{"compound": "Ag3Pd5", "space_group": "Cmmm", "method": "rMS-RPBEl", "mean density of states in a window of roughly ±0.2 eV centred on EF [states/eV per atom]": 0.815}
{"compound": "cubic germanium monoselenide", "method": "SCAN+rVV10", "remark": "doubtful: the cell's symmetry or starting geometry may have kept it from a lower structure", "V/N [Å³/atom]": 21.9, "measured": "GeSe (Pnma): volume = 22.91 Å³/atom (diffraction)"}